Q: What does LDA give for RbYCdN2 (P-4m2) (remark: doubtful: the gap is so narrow that the bands may be crossed or inverted)?
A: The theoretical lowest direct bandgap is 1.243 eV.

Q: What does PBE give for ordered Sn₀.₅Ge₀.₅O₂ (Cmmm, No. 65) (-3% biaxial strain in the (010) plane)?
A: The harmonic mean of the directional hole effective masses is 1.406 mₑ, the energy relative to the unstrained structure is 40.13 meV per atom and the mean biaxial stress (tension positive) is -20.12 GPa.

Q: What does LDA give for rutile titanium(IV) oxide (P4₂/mnm, No. 136) (+0.5% biaxial strain in the (001) plane)?
A: The theoretical band gap Eg is 1.78 eV.
In the lab, unstrained TiO2 (rutile, P42/mnm) shows a band gap of 3.0 eV (bulk).

Q: What does LDA give for ordered Ge₀.₅Si₀.₅O₂ (Pc, No. 7) (+3% biaxial strain in the (001) plane, other dimensions held)?
A: The electron effective mass m* is 0.54 mₑ.

Q: What does LDA give for gray antimony (Sb) (+1.2% biaxial strain in the (0001) plane)?
A: The energy relative to the unstrained structure is 2.534 meV per atom and the mean biaxial stress (tension positive) is 1.214 GPa.

Q: What does r²SCAN give for FeNiB2 (Amm2)?
A: The N(E) within ~0.2 eV of EF is 0.279 states/eV per atom, the Fermi-surface average of vF is 4.318 10⁵ m/s, the near-EF spin polarization is 8.70 % and the maximum atom-resolved spin moment is 1.644 μB.

Q: What does PET-MAD-S 1.6 (machine-learned potential) give for CMoNNb (R3m, No. 160)?
A: The isotropic shear modulus μ (Hill approximation) is 88.79 GPa, the modulus of elasticity (Hill average) is 240.5 GPa, the elastic stiffness constant C11 is 393.0 GPa, the elastic stiffness constant C12 is 235.4 GPa, the elastic stiffness constant C13 is 206.6 GPa and the elastic stiffness constant C33 is 396.4 GPa.

Q: What does PET-OMat-S (machine-learned potential) give for CoNiGeSi (P21) (-2% biaxial strain in the (001) plane)?
A: The energy relative to the unstrained structure is 6.949 meV per atom and the mean biaxial stress (tension positive) is -4.686 GPa.

Q: What does PBE give for Ge₂NiPt₃Si₂ (Pm, No. 6)?
A: The formation energy per atom is -0.54 eV per atom.

Q: What does rev-vdW-DF2 give for HfS₈Sn₃ (P3̄m1, No. 164)?
A: The theoretical band gap Eg is 0.31 eV.

Task: estimate the LDA result for Ag₂Cu₂FP (P4mm, No. 99).
Answer: volume per atom 14.4 Å3/atom

Task: estimate the PBEsol result for AlBiO₆Sc₂ (R3, No. 146) (-2% biaxial strain in the (0001) plane).
Answer: theoretical band gap Eg 2.90 eV

Task: estimate the PBEsol result for B₂C₂CuLi (P3̄m1, No. 164).
Answer: volume per atom 7.8 Å3/atom

Q: What does PET-OMat-S (machine-learned potential) give for Ba₂Hf₂O₅S (Pmmm, No. 47) (at 9 GPa)?
A: The volume per atom is 15.7 Å3/atom.

Task: estimate the PBEsol result for Co₆TaW (P4/mmm, No. 123).
Answer: elastic stiffness constant C33 448.1 GPa, elastic stiffness constant C44 198.8 GPa, isotropic Poisson ratio (VRH) 0.265, polycrystalline longitudinal elastic wave velocity vl 6.211 km/s, vt (polycrystal) 3.512 km/s and Debye temperature (elastic) 517.4 K

Q: What does PBE give for NPV₂ (R3̄m, No. 166)?
A: The calculated density is 5.424 g/cm^3, the avg. NN distance rNN is 2.148 Å, the a is 3.020 Å, the unit-cell edge length c is 17.08 Å and the average of the 3 shortest interatomic distances from the V site is 2.023 Å.

Q: What does rev-vdW-DF2 give for Hf₄Si₅W (R3̄m, No. 166) (remark: doubtful)?
A: The N(E) within ~0.2 eV of EF is 0.262 states/eV per atom.

Task: estimate the PBEsol result for a nanosheet of silicon monophosphide (SiP) (-2% biaxial strain in its plane) (remark: doubtful: the result may have an error that comes from the set-up or the analysis).
Answer: electron effective mass m* 0.35 mₑ

Task: estimate the PET-OMAD-S (machine-learned potential) result for InSb (Pmmn) (-1% uniaxial strain along [010]).
Answer: volume per atom 26.4 Å3/atom
Experimentally, unstrained InSb (F-43m) has a volume of 34.12 Å³/atom (diffraction).

Task: estimate the PBE result for AuZn3SbO6 (R-3c) (remark: doubtful: the gap is so narrow that the bands may be crossed or inverted).
Answer: theoretical lowest direct bandgap 0.053 eV

Q: What does PBEsol give for Ba₂O₉SrTi₃ (Cmmm, No. 65)?
A: The electron effective mass m* is 0.56 mₑ.

Task: estimate the LDA result for Mo4S3Se4Te (Pm) (remark: doubtful: it includes the strain energy of another functional's geometry).
Answer: formation energy per atom -0.76 eV per atom

Q: What does PBE give for Ni₃O₂ (R3̄m, No. 166)?
A: The volume per atom is 11.5 Å3/atom.

Q: What does PBE+D3(BJ) give for ordered W₀.₅Mo₀.₅Se₂ (P6̄m2, No. 187) (+1.5% biaxial strain in the (0001) plane, other dimensions held)?
A: The theoretical lowest direct bandgap is 1.187 eV.
When unstrained W0.5Mo0.5Se2 (alloy, P63/mmc) is measured, the smallest direct gap is 1.56 eV (optical absorption at room temperature).